formula & symmetry & case & method & remark & result & observed \\
\hline
WNa5SbSe8 (110) & Fdd2, #43 & - & r2SCAN+rVV10 & - & surface energy 0.28 J/m² & - \\
AcAsS & P21/m, #11 & - & r2SCAN, harmonic & - & lowest optical phonon at Γ (negative if imaginary) by r2SCAN 57 cm⁻¹; highest phonon at Γ without the LO shift by r2SCAN 240 cm⁻¹; lowest phonon among the waves that double the cell (negative if imaginary) by r2SCAN 35 cm⁻¹; most imaginary phonon (negative, or 0 if there is none) by r2SCAN 0 cm⁻¹; top of the phonon spectrum by r2SCAN 270 cm⁻¹; mean phonon frequency by r2SCAN 151 cm⁻¹ & - \\
Co4(HPO2Cl)(H2PO2)3Cl4·4H2O & P1, #1 & - & r2SCAN+U+rVV10 & - & density 2.55 g/cm³; energy above competing phases 38 meV/atom & - \\
Co2TiGa & Fm-3m & (111) surface & r²SCAN & - & surface energy 2.67 J/m² & - \\
Al5Sc4YLa5SiO23N & C2, #5 & - & PBE0 & - & band gap by PBE0 4.29 eV & - \\
WBa2O3F4 (010) & Cc, #9 & - & r2SCAN+rVV10 & - & surface energy 0.64 J/m² & - \\
bcc Ba & - & - & r2SCAN+rVV10 & - & density 3.63 g/cm³; cohesive energy 2.23 eV/atom; states at Fermi level 1.137 per eV per atom & density 3.59 g/cm³ (bcc, 293 K, X-ray diffraction), cohesive energy 180 kJ/mol (atomisation enthalpy) \\
Mo3Rh2O12 & R-3, #148 & - & HSE06 & - & theoretical band gap 3.10 eV & - \\
Co3GaSn2 & P6/mmm & - & r²SCAN & - & net magnetic moment 0.00 μB per atom & - \\
Ti4Cu4La4Ba4O23 & P4/mmm, #123 & - & r²SCAN & - & net magnetic moment 0.00 μB per atom & - \\
MgBaI4 & I41/a, #88 & - & HSE06 & - & theoretical band gap 4.41 eV & - \\
Y3NTe3 & Pnma & - & a learned potential, on a structure that the potential relaxed and DFT didn't & - & volume by a learned potential, on a structure that it relaxed and DFT didn't 26.80 Å³ per atom; formation energy by a learned potential, on a structure that it relaxed and DFT didn't -1.712 eV per atom; energy above rivals by a learned potential, on a structure that it relaxed and DFT didn't 34 meV per atom & - \\
SmNiGa & Pnma & - & r²SCAN & - & bulk modulus 92 GPa & - \\
AgHf2Te & P4/nmm, #129 & - & r²SCAN & - & formation energy -0.47 eV per atom & - \\
Zn2NiB2F14 & R-3, #148 & - & r2SCAN+rVV10 & - & shear modulus 23 GPa; Young's modulus 56 GPa & - \\
CaSnTeSe & P4/mmm & (001) surface & r2SCAN+rVV10 & - & surface energy 0.42 J/m² & - \\
CuGaSnSeS3 & P1 & - & HSEsol & - & theoretical least direct gap 2.00 eV; theoretical band gap with spin-orbit coupling 1.98 eV; density 4.58 g/cm³; energy above competing phases 45 meV/atom & - \\
Ta52SiSe26 & P4, #75 & - & r2SCAN+D4 & - & formation energy -0.50 eV per atom & - \\
VCr3O6 & R-3, #148 & - & r2SCAN+U & - & bulk modulus 231 GPa & - \\
KGd3S4F2 & P-3m1 & - & PBEsol ΔSCF, scaled to measurement & - & estimated energy of Ce³⁺'s lowest 4f-5d absorption 2.71 eV & - \\
Ac2TeS2 & P63/mmc, #194 & - & r2SCAN+rVV10 & - & shear modulus 21 GPa; Young's modulus 56 GPa & - \\
Al2LaCaO5F & Pmma, #51 & - & r²SCAN & - & volume 10.6 Å³ per atom & - \\
zavaritskite (BiOF) & - & - & HSE06 & - & theoretical band gap 4.53 eV & band gap 3.4 eV \\
Ru2CuCl6 & Cm, #8 & - & r²SCAN & - & volume 20.4 Å³ per atom & - \\
GaBeCdCuTe4 (103) & I-4, #82 & - & r²SCAN & may be polar & surface energy 0.52 J/m² & - \\
Al6CoNb14C7 & P63/m, #176 & no spin & r²SCAN & - & formation energy -0.52 eV per atom & - \\
HgF2·H2O & P21/c, #14 & - & r2SCAN+rVV10 & - & bulk modulus 39 GPa & - \\
V3NbC2 & Imma, #74 & - & r²SCAN & - & elongation of the equilibrium shape 1.06; flatness of the equilibrium shape 1.07; share of the equilibrium shape on its main form of face 27 %; mean surface energy of the equilibrium shape 2.81 J/m²; formation energy of a 5 nm particle -0.216 eV per atom; sphericity of the equilibrium shape 0.96 & - \\
PbSbTeSeI & P321, #150 & - & r2SCAN+rVV10 & - & barrier to sliding 0.46 meV/Å²; barrier to sliding, at the harder gap if there are two 0.58 meV/Å² & - \\
CuLi5S3 & C2/c, #15 & - & HSE06 & - & net magnetic moment 0.00 μB per atom & - \\
Ba3Rh2O9 & P63/mmc & (0001) surface & r²SCAN & - & surface energy 0.33 J/m² & - \\
Lu2C3N6 & C2/m, #12 & interstitial He atom & r²SCAN & - & binding energy of one added He atom -0.63 eV; volume that one added He atom takes up 2.5 Å³; change of the cell's net moment with one He atom added 0.00 μB & - \\